tetragonal CsAuI3 perovskite (I4/mmm) by GGA-PBE → lattice constant a 8.461 Å, lattice parameter c 12.514 Å; vs experimental value: a = 8.284, c = 12.092 Å (tetragonal distorted perovskite, powder X-ray diffraction)
MnP-type PtGe by revTPSS → lattice constant a 5.730 Å, lattice parameter b 3.693 Å, lattice parameter c 6.074 Å; vs experimental value: a = 5.75, b = 3.72, c = 6.11 Å (powder, X-ray diffraction, on the paper's own axes)
Pr2Te4O11 (#15) by r²SCAN+rVV10 → lattice constant a 12.696 Å, lattice parameter b 5.241 Å, lattice parameter c 16.305 Å, unit-cell angle β 106.22 °
TeCl4 (#15) by r²SCAN+D3 → lattice constant a 16.868 Å, lattice parameter b 10.472 Å, lattice parameter c 15.071 Å, unit-cell angle β 116.79 °
Rh2Si (#62) by revPBE+D3 → lattice constant a 5.322 Å, lattice parameter b 3.904 Å, lattice parameter c 7.362 Å; vs experimental value: a = 5.41, b = 3.93, c = 7.38 Å (X-ray diffraction, on the paper's own axes)
cubic CsPbCl3 (Pm-3m) by GGA-PBE → lattice constant a 5.736 Å; vs experimental value: a = 5.605 Å (cubic)
gamma-Si3N4 by vdW-DF3-opt2 → lattice constant a 7.767 Å; vs experimental value: a = 7.738 Å (spinel-type high-pressure modification)
CuCd(SeO3)2 (#14) by r²SCAN+U → lattice constant a 7.512 Å, lattice parameter b 10.457 Å, lattice parameter c 7.289 Å, unit-cell angle β 93.83 °
K2ZnSn2Se6 (P4/ncc) by revPBE (remark: it relaxed far from the starting structure) → lattice constant a 8.807 Å, lattice parameter c 20.153 Å; vs experimental value: a = 8.151, c = 19.57 Å (293 K, diffraction)
K2Mo3O10 (#15) by revPBE (remark: it relaxed far from the starting structure) → lattice constant a 14.401 Å, lattice parameter b 9.160 Å, lattice parameter c 8.960 Å, unit-cell angle β 97.88 °
rock-salt BaSe (#225) by GGA-PBE → lattice constant a 6.658 Å; vs experimental value: a = 6.6 Å
hübnerite (MnWO4) by BLYP → lattice constant a 4.835 Å, lattice parameter b 5.896 Å, lattice parameter c 5.066 Å, unit-cell angle β 91.07 °; vs experimental value: a = 4.83, b = 5.76, c = 4.998 Å (300 K, neutron powder diffraction, on the paper's own axes)
Na2In2GeSe6 (Cc) by revPBE → lattice constant a 13.024 Å, lattice parameter b 8.598 Å, lattice parameter c 13.309 Å, unit-cell angle β 108.09 °
grossular garnet Ca3Al2Si3O12 by optB86b-vdW → lattice constant a 11.881 Å; vs experimental value: a = 11.851 Å (grossular, synthetic end member)
B2 YMg (Pm-3m) by BEEF-vdW → lattice constant a 3.804 Å; vs experimental value: a = 3.796 Å (experiment quoted from Pearson's Handbook)
Heusler Ni2TaAl by rev-vdW-DF2 → lattice constant a 5.954 Å; vs experimental value: a = 5.96 Å
rock-salt AgCl (#225) by r²SCAN → lattice constant a 5.546 Å; vs experimental value: a = 5.549 Å (chlorargyrite)
YAu3 (#59) by SCAN → lattice constant a 5.012 Å, lattice parameter b 6.120 Å, lattice parameter c 5.065 Å
YbCl2 (#61) by rev-vdW-DF2 → lattice constant a 6.611 Å, lattice parameter b 12.873 Å, lattice parameter c 6.884 Å; vs experimental value: a = 6.7, b = 13.18, c = 6.96 Å (diffraction, on the paper's own axes)
CrB-type YSi (Cmcm) by rVV10 → lattice constant a 4.296 Å, lattice parameter b 10.584 Å, lattice parameter c 3.852 Å; vs experimental value: a = 4.251, b = 10.526, c = 3.826 Å (on the paper's own axes)
Ce3Ga3Ge2O10S3 (#190) by rev-vdW-DF2 → lattice constant a 10.133 Å, lattice parameter c 7.386 Å
wulfenite (PbMoO4) (I41/a) by PBE+D3 (remark: D3 may have made this false) → lattice constant a 5.463 Å, lattice parameter c 12.155 Å; vs experimental value: a = 5.432 Å (tetragonal)
hcp Sc by r²SCAN+D4 → lattice constant a 3.277 Å, lattice parameter c 5.316 Å; vs experimental value: a = 3.308, c = 5.267 Å (close-packed hexagonal)
Cd2SnO4 (Pbam) by MS2 → lattice constant a 5.587 Å, lattice parameter b 9.939 Å, lattice parameter c 3.209 Å; vs experimental value: a = 5.546, b = 9.888, c = 3.193 Å (diffraction, on the paper's own axes)